DFT results

ZnSO4 in #62, Zn interstitial (Zn_i) / r2SCAN with HSE06 band edges (remark: further charges may be stable; By its imaginary polar vibration the perfect crystal would distort at 0 K, and these numbers are for the undistorted form) / ZPL energy for hole capture by the 0 charge state: 4.63 eV / lattice relaxation energy for hole capture by the 0 charge state: 2.32 eV / average phonon energy ⟨ħω⟩ for hole trapping at a defect of charge 0: 42 meV / Huang–Rhys factor (lower bound) for hole capture in the 0 charge state: 55.0 / classical activation barrier to radiationless hole capture at a centre of charge 0: 0.58 eV / peak photon energy emitted if hole capture by the 0 charge state is radiative: 2.32 eV
zircon-type HfSiO4, migration of the Ni interstitial, q = 0 / HSE06 (remark: this method missed its lab check) / migration energy along the [0 0 1] direction: 0.16 eV
Ag2Ti4O9 in C2/m, O vacancy, site 4i at 0.48 0 0.14, in equilibrium with the phases into which the crystal would decompose / r2SCAN with HSE06 band edges / defect formation energy ΔH_D,q (q = +2, E_F = E_V): 0.16 eV / defect formation energy ΔH_D,q (q = +1, E_F = E_V): 2.02 eV / defect formation energy ΔH_D,q (q = 0, E_F = E_V): 3.37 eV / defect formation energy ΔH_D,q (q = -1, E_F = E_V): 5.96 eV
Bi2(SeO3)3 in #14, Cl atom occupying an O lattice site (Cl_O), Wyckoff 4e, fractional coordinates (0.06, 0.05, 0.43), defect formation energy minimized over allowed chemical potentials / r2SCAN with HSE06 band edges / defect formation energy E^f for a mid-gap Fermi level: 1.33 eV
Ca2VO4Cl in #57, Cl vacancy defect (Va_Cl) / r2SCAN with HSE06 band edges (remark: further charges may be stable) / ZPL energy for hole capture by the 0 charge state: 3.45 eV / lattice relaxation energy for hole capture by the 0 charge state: 1.10 eV / average phonon energy ⟨ħω⟩ for hole trapping at a defect of charge 0: 70 meV / Huang–Rhys factor (lower bound) for hole capture in the 0 charge state: 15.8 / classical activation barrier to radiationless hole capture at a centre of charge 0: 1.27 eV / peak photon energy emitted if hole capture by the 0 charge state is radiative: 2.36 eV
Cu3Sb0.375As0.625S4 in I-42m, random alloy / r²SCAN / alloy formation energy relative to the end members: 2.4 meV per atom / regular-solution interaction parameter: 0.081 eV per shared site / D_calc: 4.59 g cm⁻³ / excess volume relative to Vegard's law: 0.0 %
57R-SiC, (10-14) surface, outermost layer Si (out of Si2C), subsurface half a layer of C, Si (out of SiC2), C, half a layer of Si4C4, Si, SiC, C (out of SiC), Si (out of SiC), C, Si3C4 (out of Si4C4) and Si / r²SCAN / electron work function: 4.61 eV [experimental value: SiC (phase not stated): work function = 3.5 eV (thermionic emission)]
BaMo4O8(PO4)2 in I-42m / r²SCAN / mean atomic volume: 13.7 Å^3/atom [experimental value: volume = 13.55 Å³/atom (diffraction)]
Sr5Ge3 in #140, (112) surface, outermost layer half a layer of Sr, subsurface Sr / r²SCAN / specific surface energy: 0.62 J m-2
Sc(TeO3)F in #52, vanadium atom occupying a Sc lattice site, 4d site at (0.07, 0.25, 0.25) / r2SCAN with HSE06 band edges / PL FWHM (300 K, electron capture, initial charge +1): 0.75 eV
ordered Hf0.5Zr0.5O2 in #65, Cr atom occupying a Zr lattice site (Cr_Zr) / r2SCAN with HSE06 band edges / no-phonon line energy for electron trapping by the defect in charge state 0: 3.65 eV / reorganization energy for electron capture by the q = 0 defect: 0.91 eV / average phonon energy for electron capture in charge state 0: 77 meV / Huang–Rhys factor (lower bound) for electron capture in the 0 charge state: 11.7 / classical electron capture barrier ΔE_b (initial charge 0): 2.08 eV / emission peak energy for radiative electron capture in charge state 0: 2.75 eV
Ag2GaAlS4 in #82, (101) surface, outermost layer S, subsurface Al, from the bulk band edges / r²SCAN / VBM depth below vacuum: 6.31 eV